DFT results

At the PET-OMat-S (machine-learned potential) level, Mg5S4Se [C2/m, no. 12] shows a lowest zone-centre optic mode frequency (negative when imaginary) of 106.0 1/cm. According to DFT (PBEsol), MgLi2SnSe3Te [Cm, no. 8] has an atomic volume of 26.6 Å³ per atom. According to r2SCAN+D3(BJ)-ATM, Rb2P3N3 [Fmmm, no. 69] (remark: doubtful: the cell and its end members may not have kept one structure) has a mixing energy relative to RbN3 and RbP3 in the I4/mcm structure of 134.6 meV/atom. At the vdW-DF-cx level, pyrophanite (manganese(II) titanate) [R-3, no. 148] (remark: doubtful: it includes the strain energy of another functional's geometry) shows an E_form of -2.55 eV atom⁻¹. In experiments on it, the formation enthalpy is -1350.7 kJ/mol (pyrophanite, 298 K). At the WC level, Sr2Pb [Fm-3m, no. 225] shows a lowest zone-centre optic mode frequency (negative when imaginary) of 88.37 1/cm. According to LDA+SOC, BaRhSbO6 [P312, no. 149] has a calculated bandgap energy of 0.00 eV. According to DFT (PBEsol), BiCuSeO [P4/nmm, no. 129] has a lowest zone-centre optic mode frequency (negative when imaginary) of 52.45 1/cm, an average κ_L at 300 K of 1.662 W/(m·K), a lattice thermal conductivity perpendicular to the c axis at 300 K of 2.082 W/(m·K), a c-axis lattice thermal conductivity at 300 K of 0.823 W/(m·K) and an orientation-averaged phonon thermal conductivity at 300 K for isotopically pure material of 1.664 W/(m·K). In experiments on BiCuSeO (P4/nmm), the thermal conductivity is 0.52 W/(m K) (298 K, lattice part, undoped, electronic part subtracted via Wiedemann-Franz) and the thermal conductivity is 0.9 W/(m K) (298 K, total, undoped). According to bond-order (force field), zinc telluride (ZnTe) [F-43m, no. 216] has an atomic volume of 27.4 Å³ per atom. In the lab, it shows a volume of 28.22 Å³/atom (diffraction). At the r2SCAN+D3(BJ) level, 2H-WSe2 [P63/mmc] shows an a of 3.297 Å, a c of 13.08 Å, a density of 9.219 g/cc, a mean nearest-neighbour distance of 2.528 Å and an average distance from Se to its 3 nearest neighbors of 2.528 Å. Experiment gives it a = 3.282, c = 12.937 Å (2H) and a density of 9 g/cm³ (hexagonal). According to PBEsol+DMFT, Cu2MnSnS4 [I-4] (remark: not the ground state) has a maximum PM-phase persistent d-shell moment of 4.370 μB and a largest instantaneous d-shell moment m_inst of 4.426 μB. At the DFT (PBEsol) level, NbMo4Pt2Cu [P-4m2] shows a N(E) within ~0.2 eV of E_F of 0.753 states/eV per atom, a Hill-averaged shear modulus G_H of 78.63 GPa, a Hill Young's modulus E_H of 214.5 GPa, an elastic constant C11 of 469.1 GPa, an elastic constant C12 of 184.1 GPa and an elastic constant C13 of 147.6 GPa. At the r2SCAN+SOC level, cubic titanium trialuminide shows a N(E) within ~0.2 eV of E_F of 0.556 states/eV per atom and an average electron speed at the Fermi level of 5.267 10⁵ m/s. At the HSE06 hybrid DFT level, Mn7Al2 [P-3m1] shows a calculated bandgap energy of 0.00 eV. At the vdW-DF-C09 level, lanthanum aluminum germanide (LaAlGe) [P6/mmm, no. 191] (remark: doubtful: it includes the strain energy of another functional's geometry) shows an E_form of -0.60 eV atom⁻¹. At the HISS level, ScCuGe [P-62m, no. 189] shows a calculated bandgap energy of 0.00 eV. At the r2SCAN meta-GGA level, Ti4MoRu3 [P4/mmm] shows a N(E) within ~0.2 eV of E_F of 0.553 states/eV per atom. According to vdW-DF2, NiCu2 [P-3m1, no. 164] has a lowest zone-centre optic mode frequency (negative when imaginary) of 77.29 1/cm. At the PBEsol+DMFT level, Rh2B3 [P63/mmc] shows a maximum PM-phase persistent d-shell moment of 0.039 μB, a largest instantaneous d-shell moment m_inst of 1.292 μB and a QP mass enhancement of 1.057. According to sX-LDA, Li2HgSe2 [I4/mmm] has a calculated E_g^dir of 1.014 eV. According to LAK, gamma′-TaCo3 (+0.8% biaxial strain in the (111) plane) has an atomic volume of 12.4 Å³ per atom. Experimentally, unstrained TaCo3 (Pm-3m) has a volume of 12.36 Å³/atom (diffraction). At the r2SCAN+D4 level, Cs2CaCl4 [I4/mmm] shows a static ε_r of 7.4. At the HSE03+SOC level, La3SbBi2 [P-3m1, no. 164] shows a calculated bandgap energy of 0.00 eV. At the optB88-vdW level, Ti2Rh4SiGe [Cmmm, no. 65] (-0.75% biaxial strain in the (001) plane) shows a N(E) within ~0.2 eV of E_F of 0.474 states/eV per atom. At the HSE06 hybrid DFT level, Al7P2As3Sb2 [R3m, no. 160] shows a calculated bandgap energy of 1.03 eV. According to MACE-MPA-0 (machine-learned potential), WRu2Ni [P4/mmm, no. 123] has a Hill-averaged shear modulus G_H of 145.1 GPa, a Hill Young's modulus E_H of 377.8 GPa, an elastic constant C11 of 502.2 GPa, an elastic constant C12 of 213.9 GPa, an elastic constant C13 of 255.2 GPa and an elastic constant C33 of 406.6 GPa. At the optB86b-vdW level, Sn2PbGeSe2Te2 [Pm] shows a m_h* (harmonic average over directions) of 0.256 m_e. According to PET-OMAD-S (machine-learned potential), Sr2ZnPbTe4 [P2/m, no. 10] has a lowest zone-centre optic mode frequency (negative when imaginary) of -33.23 1/cm. According to DFT (PBEsol), Er2SbSe [R-3m] has a N(E) within ~0.2 eV of E_F of 3.862 states/eV per atom, an average electron speed at the Fermi level of 0.408 10⁵ m/s, a spin polarisation in the vicinity of the Fermi level of -96.77 % and a largest on-site spin moment of 2.495 μB. At the DFT-LDA level, PdAuIn2 [P-3m1, no. 164] (-3% biaxial strain in the (0001) plane) shows a N(E) within ~0.2 eV of E_F of 0.498 states/eV per atom, an average electron speed at the Fermi level of 7.991 10⁵ m/s, a strain energy of 15.88 meV/atom and a mean biaxial stress (tension positive) of -3.309 GPa. According to HSE06+D3(BJ), BiRhI6 [C2, no. 5] (-2.25% uniaxial strain along [100], other dimensions held) has a calculated E_g^dir of 1.959 eV, a strain energy of 1.935 meV/atom and a tension-positive uniaxial stress of -0.788 GPa. According to WC, zirconium disilicide (ZrSi2) [P6222, no. 180] has an atomic volume of 16.5 Å³ per atom. In the lab, ZrSi2 (Cmcm) shows a volume of 16.79 Å³/atom (diffraction). According to r2SCAN+D4, antimony(III) sulfide (Sb2S3) [P21/c, no. 14] (+0.8% biaxial strain in the (010) plane) has a calculated bandgap energy of 1.85 eV. When unstrained Sb2S3 (orthorhombic, Pnma) is measured, the band gap is 1.72 eV (298 K, direct).